First-principles data

CaSrBa2Se4 in P2/m, monoclinic, neutral V_Se (next to 3 Ba, 1 Ca and 2 Sr), 32-site supercell; GGA-PBEsol (remark: doubtful: the moment doesn't fit the electron count, so bands are partly filled on this k-mesh); computed widest band gap in the vicinity of the Fermi level 1.585 eV; computed energy separation between the highest filled and lowest empty states 0.000 eV
Zn3Cd2S2Te3 in Cm, monoclinic; r²SCAN; computed widest band gap in the vicinity of the Fermi level 0.505 eV; computed energy separation between the highest filled and lowest empty states 0.505 eV
MgCdZn2Se4 in Cm, As substituting for Se (next to 1 Cd, 1 Mg and 2 Zn), 1 in 16; HSE (remark: doubtful: a missing or small moment may come from starting with too little spin, or none); computed widest band gap in the vicinity of the Fermi level 1.972 eV; computed energy separation between the highest filled and lowest empty states 0.000 eV
TiO2-II in Pbcn, orthorhombic, Zr_Ti, on 1 of 16 sublattice sites; HSE; computed widest band gap in the vicinity of the Fermi level 4.266 eV; computed energy separation between the highest filled and lowest empty states 4.266 eV; vs observed: TiO2 (Pbcn): band gap = 3.18 eV (powder, nanostructure, valence-loss EELS and UV-VIS diffuse reflectance)
LiCd2InTe4 in I-42m, Si substituting for In, 1 in 4; HSE; computed widest band gap in the vicinity of the Fermi level 1.291 eV; computed energy separation between the highest filled and lowest empty states 0.000 eV
CrSrO4 in I41/a, tetragonal, W_Cr, on 1 of 4 sublattice sites; HSE; computed widest band gap in the vicinity of the Fermi level 4.149 eV; computed energy separation between the highest filled and lowest empty states 4.149 eV; vs observed: undoped CrSrO4 (monazite-type, P21/c): band gap = 2.45 eV (optical absorption)
chalcopyrite InCuTe2, Ta_In, on 1 of 8 sublattice sites; DD-PBE0; computed widest band gap in the vicinity of the Fermi level 0.236 eV; computed energy separation between the highest filled and lowest empty states 0.236 eV; net magnetic moment of the simulation cell (spin only) 2 μB; largest local magnetic moment (spin contribution) 1.201 μB; vs observed: undoped InCuTe2 (chalcopyrite, I-42d): band gap = 0.95 eV (298 K)
AgBa2O6I in R-3, rhombohedral, Te_I, on 1 of 4 sublattice sites; HSE; computed widest band gap in the vicinity of the Fermi level 1.544 eV; computed energy separation between the highest filled and lowest empty states 0.000 eV
ScYO3 in Pnma, orthorhombic, Cr_Sc, on 1 of 8 sublattice sites; DD-RSH-CAM; computed widest band gap in the vicinity of the Fermi level 7.520 eV; computed energy separation between the highest filled and lowest empty states 7.520 eV; net magnetic moment of the simulation cell (spin only) 3 μB; largest local magnetic moment (spin contribution) 2.676 μB; vs observed: ScYO3 (phase not stated): band gap = 5.8 eV (film, co-sputtered on Ge)
ordered AlP0.75As0.25 in Pmm2, orthorhombic, Ga_Al (next to 4 P), on 1 of 16 sublattice sites; r²SCAN; computed widest band gap in the vicinity of the Fermi level 1.699 eV; computed energy separation between the highest filled and lowest empty states 1.699 eV
SnS2 in R-3m, rhombohedral, Ti_Sn (site 1 of 2), on 1 of 12 sublattice sites; HSE; computed widest band gap in the vicinity of the Fermi level 1.387 eV; computed energy separation between the highest filled and lowest empty states 1.387 eV; vs observed: SnS2 (P-3m1): band gap = 2.22 eV (single crystal, n-type, grown by chlorine vapor transport)
Ga2AgLiS4 in I-4, tetragonal, Pb_Ag, on 1 of 4 sublattice sites; vdW-DF-C09; computed widest band gap in the vicinity of the Fermi level 1.396 eV; computed energy separation between the highest filled and lowest empty states 0.000 eV
YGe2TaO8 in I-4, neutral Ge vacancy (site 2 of 2), 24-atom cell; WC (remark: doubtful); computed widest band gap in the vicinity of the Fermi level 2.575 eV
ZrHg3Se2Cl6 in P21/c, monoclinic, neutral V_Hg (site 2 of 2), 24-site supercell; HSE06+D3; computed widest band gap in the vicinity of the Fermi level 1.934 eV; computed energy separation between the highest filled and lowest empty states 1.934 eV; net magnetic moment of the simulation cell (spin only) 2 μB; largest local magnetic moment (spin contribution) 0.544 μB
ordered K0.8Na0.2At in R-3m, rhombohedral, Te_At (site 2 of 3), on 1 of 15 sublattice sites; HSE; computed widest band gap in the vicinity of the Fermi level 1.947 eV; computed energy separation between the highest filled and lowest empty states 1.232 eV; net magnetic moment of the simulation cell (spin only) 1 μB; largest local magnetic moment (spin contribution) 0.759 μB
Sn3Ge3Se2Te4 in P1, triclinic, neutral Se_i, 24-site supercell; r²SCAN+rVV10; computed widest band gap in the vicinity of the Fermi level 0.224 eV; computed energy separation between the highest filled and lowest empty states 0.224 eV